nepheline (KNa3Al4Si4O16): theory against experiment

Density: calculated: r2SCAN 2.69 g/cm³; r²SCAN+rVV10 2.75 g/cm³ | experiment: 2.571 g/cm³ (nepheline, hexagonal, 298 K, bulk density of the crystal); 2.6 g/cm³ (nepheline); 2.619 g/cm³ (nepheline)
Volume: calculated: r²SCAN+rVV10 12.62 Å³/atom; r2SCAN 12.86 Å³/atom | experiment: 13.02 Å³/atom (diffraction)